DFT results

[r2SCAN] LiSc7Ta4WC9F6 (Cm): V/N = 12.0 A^3/atom
[r²SCAN+rVV10] Li6Cd2ZnSi3Se12 (I-4): modulus of rigidity = 16 GPa, Young's modulus of elasticity = 43 GPa
[r2SCAN] V5PtZn2 (P-4m2): V/N = 13.4 A^3/atom
[r2SCAN] Y2Zr7O2N8 (R-3m): enthalpy of formation = -2.12 eV per atom
[r2SCAN] Na6LaSb3 (R-3m): net magnetization = 0.00 μB per atom
[r2SCAN] CsBa3Mg7Al9N16 (P1): V/N = 12.9 A^3/atom
[r2SCAN] BiMg3Al5Te9 (P1): net magnetization = 0.00 μB per atom
[the study of a defect (r²SCAN, against HSE06's band edges)] Mg2TiO4 (P4_122), O vacancy defect: E_f(defect) at E_F = (E_V + E_C)/2 for the most favorable chemical potentials = -0.48 eV
[HSE06] Na2MgSiTe4 (I-4): calculated band gap = 2.63 eV
[band alignment in G0W0 (on r²SCAN's bands)] RbAl3Sb2Te2 (I-4m2), (001) surface: quasiparticle ionisation energy (IE) from G_0W_0 = 2.86 eV, EA (G0W0, most stable surface) = 0.53 eV
[G0W0 with the Bethe-Salpeter equation (from r²SCAN)] TlCa5Ge9O24 (Cm): calculated G0W0+BSE optical gap = 1.93 eV, calculated binding energy of the exciton associated with the optical gap = 0.64 eV
[HSE06] AgScHfSe4 (P4_122): enthalpy of formation = -1.41 eV per atom
[r2SCAN] LT-TiPtGe: enthalpy of formation = -0.97 eV per atom
[G0W0@r²SCAN (with r²SCAN's spin-orbit coupling added)] Al2Ge5O13 (C2/c): calculated min. direct gap (G0W0, incl. SOC) = 5.75 eV, lowest direct bandgap relative to the fundamental bandgap (one-shot GW with spin-orbit interaction) = 0.00 eV
[r2SCAN] Y3TaN4 (C2/c): enthalpy of formation = -1.75 eV per atom
[HSE06] K2AgTaTe2Se2 (Fdd2): calculated smallest direct gap = 2.26 eV
[r2SCAN] In4GeS3 (I4/mmm), (100) surface plane: work function = 4.21 eV
[r²SCAN+rVV10] CsTbS2 (P6_3/mmc): ρ = 5.14 g/cm³, ΔE vs. competing phases = -157 meV/atom
[r2SCAN] PtAg3 (Pm-3m), (111) surface plane: adsorption energy of the undissociated H2S molecule with the r²SCAN meta-GGA = -0.71 eV
[r2SCAN] ThTi2O6 (C2/m): V/N = 12.9 A^3/atom [expt.: volume = 12.84 Å³/atom (diffraction)]
[r2SCAN] NaRhSn (Pnma): V/N = 20.8 A^3/atom
[r2SCAN] Mg2ZrSn2Se8 (P2_12_12_1), (011) surface plane: specific surface energy = 0.30 J/m²
[r2SCAN] LaNiRu (Imma), (213) surface plane: work function = 2.97 eV
[r2SCAN] AgTaO3 (Pnma), (120) surface plane (remark: perhaps lowered by a distortion): specific surface energy = 0.92 J/m²
[r²SCAN+D4] Bi2O3 (P2/c), orbitals: Bi O: exfoliation energy = 27.2 meV/Å², relative Bi-s weight at the valence band edge of the isolated layer = 9 %, relative Bi-p weight at the valence band edge of the isolated layer = 18 %, relative O-s weight at the valence band edge of the isolated layer = 1 %, relative O-p weight at the valence band edge of the isolated layer = 71 %, relative Bi-s weight at the conduction band edge of the isolated layer = 10 %
[r2SCAN] Ac2GaAlO6 (P4/mmm), (110) surface plane: specific surface energy = 1.53 J/m²
[r²SCAN+rVV10] NaAlZr2N4 (Cmcm): ρ = 4.67 g/cm³, ΔE vs. competing phases = 132 meV/atom, cohesive energy = 6.03 eV per atom
[r2SCAN] warwickite MgScO(BO3): ρ = 3.36 g/cm³, ΔE vs. competing phases = -10 meV/atom, cohesive energy = 6.53 eV per atom [expt.: density = 3.325 g/cm³ (warwickite, X-ray diffraction)]
[r2SCAN] Cu2GeSe2S (Imm2): modulus of rigidity = 30 GPa, Young's modulus of elasticity = 79 GPa
[r2SCAN] NiIrAs2Se2 (Pc): enthalpy of formation = -0.44 eV per atom
[r2SCAN] Be9C3N2 (P2/m): net magnetization = 0.00 μB per atom
[PBEsol] Ni2CuSi (I4/mmm), (112) surface, no spin: specific surface energy = 1.73 J/m²